Calculated properties

Crystal; Symmetry; System; Method; Remark; Result; lab value
tetragonal Pd₂ThSi₂; #139; (001)-plane biaxial strain: +1.6%; LAK; -; density of states within about 0.2 eV of the Fermi level 0.408 states/eV per atom; -
trigonal Rh₃Si₂; #164; under biaxial strain of +2% in the (0001) plane, other dimensions fixed; LAK; -; "density of states within about 0.2 eV of the Fermi level 0.256 states/eV per atom; energy relative to the unstrained cell 15.64 meV/atom; mean in-plane stress, positive in tension 8.548 GPa"; -
Na; P63/mmc; -; PBEsol; -; "density of states within about 0.2 eV of the Fermi level 0.465 states/eV per atom; shear modulus (Hill average) 2.98 GPa; Young's modulus (Hill average) 7.94 GPa; elastic constant C11 12.92 GPa; elastic constant C12 7.89 GPa; elastic constant C13 3.26 GPa"; Na (Im-3m): shear modulus 2.53 GPa, Young's modulus 3.9 GPa (polycrystal, 295 K, nanoindentation)
1T-titanium(IV) selenide; -; under biaxial strain of -3.6% in the (0001) plane, other dimensions fixed; PBE+D3(BJ); -; "density of states within about 0.2 eV of the Fermi level 0.338 states/eV per atom; mean Fermi velocity 4.995 10⁵ m/s; energy relative to the unstrained cell 26.36 meV/atom; mean in-plane stress, positive in tension -5.951 GPa"; -
TaNbSi2; R-3m; at 12 GPa; WC; -; "density of states within about 0.2 eV of the Fermi level 0.612 states/eV per atom; mean Fermi velocity 5.219 10⁵ m/s"; -
rock salt lutetium(III) nitride; -; (001)-plane biaxial strain: -0.8%; WC; -; density of states within about 0.2 eV of the Fermi level 0.047 states/eV per atom; -
hexagonal W₄VN₅; #187; -; PBEsol; -; density of states within about 0.2 eV of the Fermi level 0.455 states/eV per atom; -
GaAlNSb; Pmm2; -; SCAN; doubtful; density of states within about 0.2 eV of the Fermi level 0.284 states/eV per atom; -
monoclinic MnCuO₂; #12; uniaxial strain ε = +1.5% along [010]; PBEsol; doubtful; "density of states within about 0.2 eV of the Fermi level 0.128 states/eV per atom; spin polarisation near the Fermi level 75.16 %; uniaxial stress, positive in tension 2.499 GPa"; -
trigonal NiFeSe₂; #164; -; PBE; -; "density of states within about 0.2 eV of the Fermi level 1.075 states/eV per atom; mean Fermi velocity 2.558 10⁵ m/s"; -
fluorite-type nickel disilicide; -; external pressure of 12 GPa; PBEsol; -; "density of states within about 0.2 eV of the Fermi level 0.286 states/eV per atom; mean Fermi velocity 6.250 10⁵ m/s"; -
rhombohedral NbTaC₂; #166; under biaxial strain of +3.6% in the (0001) plane, other dimensions fixed; PBE; -; "density of states within about 0.2 eV of the Fermi level 0.361 states/eV per atom; mean Fermi velocity 6.963 10⁵ m/s; energy relative to the unstrained cell 62.60 meV/atom; mean in-plane stress, positive in tension 22.61 GPa"; -
Hg2Ga2SSe3; -; sheet, on the lattice of In2Ga2SSe3; r2SCAN; -; density of states within about 0.2 eV of the Fermi level 0.567 states/eV per atom; -
ReSeTe; P63mc; on the lattice of WSeTe; PBE+D3(BJ); -; density of states within about 0.2 eV of the Fermi level 0.955 states/eV per atom; -
HgGaSSe; R3m; -; LDA; -; density of states within about 0.2 eV of the Fermi level 0.515 states/eV per atom; -
monoclinic PdNi₂PtGe₂Si₂; #6; at the lattice parameters of PtCoNi₂Ge₂Si₂; PBE; -; density of states within about 0.2 eV of the Fermi level 0.233 states/eV per atom; -
orthorhombic CdV₂Sc₂Mg; #65; (001)-plane biaxial strain: +2.4%; PBEsol; doubtful; density of states within about 0.2 eV of the Fermi level 0.596 states/eV per atom; -
GeSi3C; Cm; +3% biaxial strain in the (001) plane, other dimensions held; PBE; -; density of states within about 0.2 eV of the Fermi level 0.038 states/eV per atom; -
La2VMoN4; P-6m2; +3% biaxial strain in the (0001) plane, other dimensions held; PBEsol; -; "density of states within about 0.2 eV of the Fermi level 0.421 states/eV per atom; energy relative to the unstrained cell 26.94 meV/atom; mean in-plane stress, positive in tension 11.21 GPa"; -
rhombohedral PbGe₃; #160; at the lattice parameters of SnGe₃; PBE; -; density of states within about 0.2 eV of the Fermi level 0.142 states/eV per atom; -
rhombohedral cadmium germanium diarsenide; #160; external pressure of 12 GPa; TPSS; -; "density of states within about 0.2 eV of the Fermi level 0.267 states/eV per atom; mean Fermi velocity 4.704 10⁵ m/s"; -
hexagonal NbZr₂C; #194; at the lattice parameters of Zr₂VC; PBEsol; -; density of states within about 0.2 eV of the Fermi level 0.830 states/eV per atom; -
Ni4GeSi3; Amm2; +1.5% biaxial strain in the (001) plane; MS2; -; density of states within about 0.2 eV of the Fermi level 0.278 states/eV per atom; -
V2GeO; Cmmm; at 16 GPa; PBE; -; density of states within about 0.2 eV of the Fermi level 0.538 states/eV per atom; -